DFT results

crystal & space group & case & method & remark & result & measured \\
\hline
CaAl2 & R-3m & - & DFT-LDA & doubtful: it relaxed to a cell whose proportions differ from the given one's by over 8% & density of states within about 0.2 eV of the Fermi energy 0.546 states/eV per atom; average vF 6.396 10⁵ m/s & - \\
delta-gallium selenide & P63mc & - & r2SCAN+D3(BJ) & - & c33 32.76 GPa; c44 8.83 GPa; Voigt-Reuss-Hill Poisson ratio ν_VRH 0.241 & - \\
In3AsSb2 & P-3m1 & -1.6% uniaxial strain along [0001] & HSE06 hybrid DFT & - & calculated energy gap 0.00 eV & - \\
AsFCl2 & Cm & - & optB88-vdW & - & me* 0.97 m0 & - \\
Ta2FeIr3 & Cmmm & - & DFT (PBEsol) & - & bulk modulus B0 317 GPa & - \\
Pd2Ni2In2BiSb & Pm & - & r2SCAN meta-GGA & - & density of states within about 0.2 eV of the Fermi energy 0.488 states/eV per atom & - \\
Mg2LuSbO6 & C2/m & - & HSE06+BSE & - & reflectivity at 589 nm 10.73 %; refractive index at a wavelength of 589 nm 1.975 & - \\
C3Si & Pmma & - & DFT-LDA & - & V/N 7.9 A^3/atom & - \\
Y3InS6 & Cmc21 & - & DFT (PBEsol) & - & ΔHf -1.75 eV per atom & - \\
paratellurite (tellurium dioxide) & - & +1% biaxial strain in the (001) plane & HSE06 hybrid DFT & - & V/N 15.4 A^3/atom & unstrained TeO2 (P41212): volume = 14.66 Å³/atom (diffraction) \\
Pb3Mg2Se5 & R-3m & - & MACE-MPA-0 (machine-learned potential) & - & c44 33.99 GPa; Voigt-Reuss-Hill Poisson ratio ν_VRH 0.291; longitudinal wave speed cL in a polycrystal 3.498 km s⁻¹; transverse sound velocity vt of the polycrystalline aggregate 1.900 km s⁻¹; Debye temperature ΘD from the average sound velocity 212.3 K & - \\
ordered NbS0.5Se1.5 & P3m1 & - & rev-vdW-DF2 & - & V/N 21.4 A^3/atom & - \\
Hf3C2Sb & P63/mmc & +1.5% biaxial strain in the (0001) plane, other dimensions held & r2SCAN meta-GGA & doubtful & elastic strain energy 8.774 meV per atom & - \\
Nb5CuAl4 & P4/mmm & - & SevenNet-l3i5 (machine-learned potential) & - & softest optical mode frequency at q = 0 (negative if unstable) 52.57 1/cm & - \\
FePt & R-3m & - & r2SCAN meta-GGA & - & ΔHf -0.19 eV per atom & FePt (P4/mmm): formation enthalpy = -45.9 kJ/mol, or -0.238 eV per atom (give or take 0.02) \\
Co5Pd3 & R3m & spins ferromagnetic & r2SCAN+rVV10 & - & net spin moment 1.35 μ_B/atom & - \\
La3Au3Sb2AsH3 & R3 & - & DFT (PBEsol) & - & modulus of rigidity (Hill average) 45.26 GPa; Young's modulus E in the Hill approximation 114.9 GPa; c11 174.9 GPa; c12 64.18 GPa; c13 51.84 GPa & - \\
VMo6Cr & Cmmm & - & HSE06 hybrid DFT & - & ΔHf 0.11 eV per atom & - \\
Pb5CdSe3Te3 & P3m1 & - & EV93 & - & orientationally averaged effective hole mass (harmonic average) 0.220 m0 & - \\
NaAlTe2 & P-3m1 & - & DFT-LDA & - & me* 0.30 m0 & - \\
BaPdF5 & Immm & - & r2SCAN meta-GGA & - & ΔHf -2.66 eV per atom & - \\
TiCo2Al2 & R3m & - & DFT (PBEsol) & - & net spin moment 0.23 μ_B/atom & - \\
ordered HfGa0.5Al1.5 & R-3m & - & BEEF-vdW & - & ΔHf -0.43 eV per atom & - \\
LuCrRh6 & P4/mmm & - & DFT (PBEsol) & - & V/N 14.2 A^3/atom & - \\